{"formula": "cinnabar (mercury sulfide)", "xc": "r²SCAN+D3(BJ)", "lattice constant c [Å]": 9.562, "observed": "a = 4.14, c = 9.49 Å (cinnabar)"}
{"formula": "Ni15CoFe4", "sg": "P4/mmm", "case": "Mn_{Fe} center (site 2 of 2), with 25% manganese", "xc": "r²SCAN", "remark": "doubtful", "lattice constant c [Å]": 17.64}
{"formula": "lithium disulfide", "sg": "Fmmm", "xc": "GGA-PBEsol", "lattice constant c [Å]": 8.399, "density [g/cm³]": 1.585, "mean distance to the nearest neighbour [Å]": 2.270, "mean distance from Li to its 4 nearest neighbours [Å]": 2.444}
{"formula": "nickel monosilicide", "sg": "Pmmn", "case": "C_{Si} center, site fraction 1/16", "xc": "r²SCAN", "lattice constant c [Å]": 4.739, "mean distance from the doped site to its 6 nearest neighbours [Å]": 2.134, "change in volume per atom [%]": -0.863}
{"formula": "PtTe2", "sg": "P-3m1", "case": "In substituting for Pt, 1 in 9", "xc": "r²SCAN", "remark": "doubtful", "lattice constant c [Å]": 5.916, "change in volume per atom [%]": 6.862}
{"formula": "α-vanadium pentoxide", "xc": "r²SCAN", "remark": "doubtful", "lattice constant c [Å]": 4.373, "observed": "a = 11.493, b = 3.562, c = 4.369 Å (powder X-ray diffraction, on the paper's own axes)"}
{"formula": "BiHg4KAs2", "sg": "P4mm", "xc": "GGA-PBEsol", "remark": "doubtful", "lattice constant c [Å]": 7.779}
{"formula": "reidite (zirconium silicate)", "sg": "I41/a", "case": "K_{Zr} center, site fraction 1/4", "xc": "r²SCAN", "lattice constant c [Å]": 11.11, "mean distance from the doped site to its 8 nearest neighbours [Å]": 2.516, "change in volume per atom [%]": 7.802}
{"formula": "tetragonal PbTiO3", "sg": "P4mm", "case": "Ce substituting for Ti, 25% Ce", "xc": "HSE", "remark": "doubtful", "lattice constant c [Å]": 4.855}
{"formula": "InIr4Se8", "sg": "I-4m2", "case": "Ru_{Ir} center, site fraction 1/8", "xc": "r²SCAN", "lattice constant c [Å]": 10.86, "mean distance from the doped site to its 6 nearest neighbours [Å]": 2.533, "change in volume per atom [%]": -1.071}
{"formula": "NiPd2Pt2Co3", "sg": "P-4m2", "case": "Cu_{Pd} center, site fraction 1/8", "xc": "r²SCAN", "lattice constant c [Å]": 7.295, "mean distance from the doped site to its 12 nearest neighbours [Å]": 2.614, "change in volume per atom [%]": -0.480}
{"formula": "In2CoTe4", "sg": "C2", "xc": "GGA-PBEsol", "remark": "doubtful", "lattice constant c [Å]": 6.020}